| Compound | Symmetry | System | Functional | Remark | Result | experiment |
|---|---|---|---|---|---|---|
| Mg5In | P4/mmm | - | LAK | - | atomic volume 23 Å³/atom | - |
| Ti2CGe MAX phase | - | under biaxial strain of +0.5% in the (10-10) plane | r2SCAN+D3(BJ)-ATM | - | density of electronic states g(E) within roughly 0.2 eV on either side of the Fermi level 0.385 states/eV per atom; E_strained − E_unstrained 0.763 meV per atom; average in-plane stress (tensile positive) 1.803 GPa | - |
| AuPt5 | Cmmm | - | LDA | - | density of electronic states g(E) within roughly 0.2 eV on either side of the Fermi level 1.436 states/eV per atom | - |
| AlLiSe2 | P-4m2 | - | rev-vdW-DF2 | - | elastic constant C13 12.31 GPa; elastic constant C33 18.24 GPa; elastic constant C44 11.29 GPa; Hill-averaged Poisson ratio 0.211 | - |
| ordered Ba0.25Sr0.5Ca0.25O | Cmmm | - | SCAN+rVV10 | - | heat of formation -3.0 eV/atom | - |
| monoclinic HfO2 | P2_1/c | +1% axial strain in the [001] direction | GW (G0W0@HSE06) | - | theoretical band-gap energy 6.2 eV | unstrained HfO2 (monoclinic, P21/c): band gap 5.8 eV |
| Al3Ag2Sr | P6/mmm | - | HISS | - | bulk modulus B 72 GPa | - |
| NiCoBaAs2 | I-4m2 | using the BaCoNiP2 cell parameters | LDA | - | net magnetization 0.1 Bohr magnetons per atom | - |
| MgZnHg2O4 | P-1 | - | PBEsol+U | - | theoretical band-gap energy 1.6 eV | - |
| ordered Hf0.5Ti0.5GeO4 | I-4 | 2 GPa | PBEsol | - | theoretical lowest direct band-gap energy E_dir 2.716 eV | - |
| Sn2Al4Ca3 | P-62m | - | r2SCAN | - | ρph(300 K) in the ab plane 38.53 μΩ-cm; phonon contribution to the c-axis resistivity at 300 K 18.32 μΩ-cm; λe-ph 0.435; mean free path of electrons at 300 K 8.380 nm | - |
| Nb | - | -1.5% axial strain in the [001] direction | GFN1-xTB (tight binding) | - | atomic volume 19 Å³/atom | unstrained Nb (Im-3m): volume 17.98 Å³/atom (diffraction) |
| SrBa2O3 | Cmcm | 1.5 GPa | PBEsol | without LO-TO splitting | highest optical phonon frequency at Γ 452 cm-1 | - |
| YAgGa2Al | I-4m2 | - | PBEsol | - | heat of formation -0.5 eV/atom | - |
| TiRhAl | P63/mmc | - | HSE06 | - | theoretical band-gap energy 0.0 eV | - |
| GaPt3Ba2 | Pmm2 | - | HISS | - | density of electronic states g(E) within roughly 0.2 eV on either side of the Fermi level 0.343 states/eV per atom | - |
| TlAuMg4 | I422 | - | r2SCAN | - | cell parameter a 6.712 angstrom; lattice parameter c 5.902 angstrom; D_calc 6.227 g/cm³; average nearest-neighbor distance ⟨dNN⟩ 2.896 angstrom | - |
| ZrHf2C2 | R-3m | - | HSE06 | - | theoretical band-gap energy 0.0 eV | - |
| Co3HfB | Pm-3m | - | BEEF-vdW | doubtful: the average over energy may be far from the value at the Fermi level itself, and can even change the other way | density of electronic states g(E) within roughly 0.2 eV on either side of the Fermi level 0.331 states/eV per atom | - |
| HfSnO4 | Cmmm | -0.75% biaxial strain in the (100) plane | r2SCAN | - | strain perpendicular to the (100) plane 0.328 % | - |
| GaNbO4 | I-4 | +2% uniaxial strain along [110] | HSE06 | - | theoretical band-gap energy 6.5 eV | - |
| RuInNaH6 | P312 | - | r2SCAN | - | elastic constant C33 42.63 GPa; elastic constant C44 8.81 GPa; Hill-averaged Poisson ratio 0.309; longitudinal acoustic velocity (polycrystalline average) 4.173 km s⁻¹; shear sound speed (polycrystalline) 2.192 km s⁻¹; ΘD (elastic) 326.3 K | - |
| VY2AsO8 | I-4m2 | - | revTPSS | - | orientationally averaged effective hole mass (harmonic average) 3.773 m0 | - |
| Nb6AgNaO16 | C2 | - | PBEsol | - | shear sound speed (polycrystalline) 3.012 km s⁻¹; ΘD (elastic) 435.2 K | - |